DFT results

Experimentally, BaSi2 (orthorhombic BaSi2 type, Pnma) has a band gap of 1.3 eV (300 K, indirect). We ran vdW-DF3-opt1 on trigonal BaSi2 (space group P-3m1) and found that its theoretical energy gap is 0.0 eV.
We ran PBEsol on AgAlSe2 (space group Pna21) and found that its formation enthalpy is -0.6 eV atom⁻¹.
When ZrTiFe2Ir2Ga2 (space group P-4m2) (P-4m2 order with 67% unlike pairs) is calculated with MS-B86bl (remark: doubtful: it includes the strain energy of another functional's geometry), the E_rel (reference: P-4m2 ordering, 100% unlike pairs) is 83.56 meV per atom.
When Rb3TaSeTe3 (space group R3m) is calculated with PBEsol, the volume is 40 Å³/atom.
When Pb2MnWO6 (space group Fm-3m) is calculated with BLYP (remark: doubtful: it includes the strain energy of another functional's geometry), the formation enthalpy is -1.7 eV atom⁻¹.
We ran r2SCAN on MgHf2Pt4Zn (space group R-3m) (-1.2% uniaxial strain along [0001]) and found that its DOS near EF (about ±0.2 eV) is 0.451 states/eV per atom, its E(ε) − E(0) is 1.342 meV per atom and its uniaxial stress (tension positive) is -2.290 GPa.
We ran PBEsol on LaBiIn2O6 (space group Pmn2_1) (-1% biaxial strain in the (010) plane) and found that its cell length a is 8.083 Å, its lattice parameter b is 6.065 Å, its unit cell dimension c is 5.574 Å, its mass density is 8.187 g cm⁻³, its average distance from each atom to its closest neighbor is 2.179 Å and its shortest O–neighbor distance in the first coordination shell is 2.124 Å.
When Cd6S2SeTe3 (space group P3m1) is calculated with evGW0@r2SCAN, the theoretical energy gap is 1.1 eV.
When K2FeSe2O6 (space group R-3m) is calculated with r2SCAN, the formation enthalpy is -1.4 eV atom⁻¹.
We ran SevenNet-l3i5 (machine-learned potential) on Co5Al3 (space group Cmmm) and found that its volume is 11 Å³/atom.
When CsNaZn3O4 (space group Cm) is calculated with MACE-MPA-0 (machine-learned potential), the formation enthalpy is -1.5 eV atom⁻¹.
We ran LDA on NbPt3S8 (space group P-3m1) (+3.6% biaxial strain in the (0001) plane) and found that its DOS near EF (about ±0.4 eV) is 0.274 states/eV per atom.
Experimentally, CdSe0.6Te0.4 (hexagonal, P63mc) has a band gap of 1.55 eV (film, optical absorption). When ordered CdSe0.6Te0.4 (space group C2/m) (at 1.5 GPa) is calculated with HSE06, the theoretical energy gap is 0.0 eV.
When VBiO3 (space group Pm-3m) (on the lattice of AlBiO3) is calculated with SCAN+rVV10, the magnetic moment per atom is 0.4 μB/atom.
We ran SevenNet-0 (machine-learned potential) on rhombohedral SmOF and found that its formation enthalpy is -3.8 eV atom⁻¹.
When AgCd2AlSe4 (space group Amm2) is calculated with SCAN+rVV10 (remark: doubtful: it includes the strain energy of another functional's geometry), the energy relative to the I-42m ordering is 90.94 meV per atom.
When ErLa2O4Cl (space group P4/mmm) is calculated with r2SCAN (remark: not the ground state; doubtful: the run may have ended in a false, metastable or unconverged electronic or spin state), the theoretical energy gap is 0.0 eV.
We ran PBEsol on Mg2Hg3ZnS6 (space group P3m1) (at 1 GPa) and found that its mh* (harmonic average over directions) is 0.276 mₑ.
When Nb4ZrFe5 (space group P4/mmm) (at 6 GPa) is calculated with PBEsol, the incompressibility is 231 GPa.
We ran GAM on Cu2HgGeSe2Te2 (space group Amm2) (+2.4% uniaxial strain along [100]) and found that its volume is 29 Å³/atom.
We ran TM on ZrTaSnS6 (space group Cm) (+1% biaxial strain in the (001) plane) and found that its DOS near EF (about ±0.2 eV) is 0.273 states/eV per atom.
When TlPbBr3 (space group Pnma) is calculated with B1WC, the theoretical energy gap is 3.3 eV.
When Co3AgAl4 (space group P3m1) (on the lattice of Co3CuAl4) is calculated with rVV10, the C13 is 90.79 GPa, the C33 is 272.1 GPa, the C44 is 42.77 GPa, the maximum site-projected spin moment is 1.262 μB and the Poisson's ratio (Hill) is 0.345.
When Fe9Ge (space group C2/m) (+2.4% uniaxial strain along [001]) is calculated with PBEsol, the volume is 11 Å³/atom.
When TiTaO4 (space group P2_1/c) is calculated with PBEsol, the volume is 11 Å³/atom.
We ran HSE06 on HfZn3AlGa2 (space group C2/m) (C2/m order with 33% unlike pairs) and found that its DOS near EF (about ±0.4 eV) is 0.219 states/eV per atom.
When CrFe4Rh (space group F-43m) (+2.25% biaxial strain in the (001) plane, other dimensions held) is calculated with PBEsol+DMFT, the maximum PM-phase persistent d-shell moment is 2.388 μB, the largest instantaneous d-shell magnetic moment is 3.118 μB and the quasiparticle mass renormalisation is 3.513.
When Pd4AuNiSn4 (space group Pm) is calculated with PBEsol (remark: doubtful), the DOS near EF (about ±0.2 eV) is 0.434 states/eV per atom.
When Zr3AlSe (space group Cmcm) is calculated with r2SCAN, the Debye characteristic temperature from elastic data is 367.8 K.
We ran N12 on MnFe6Ge6 (space group P6/mmm) (remark: doubtful: it includes the strain energy of another functional's geometry) and found that its formation enthalpy is -0.3 eV atom⁻¹.
We ran HSE06 on Bi2Si2O7 (space group C2/m) (+1% biaxial strain in the (001) plane, other dimensions held) and found that its average distance from each atom to its closest neighbor is 1.755 Å, its shortest Si–neighbor distance in the first coordination shell is 1.628 Å and its distance from Si to its farthest first-shell neighbor is 1.653 Å.
When CsCl3 (space group R-3m) is calculated with PBEsol, the mass density is 2.088 g cm⁻³, the average distance from each atom to its closest neighbor is 2.576 Å, the cell length a is 5.657 Å and the average distance from the Cs site to its 6 nearest neighbors is 3.463 Å.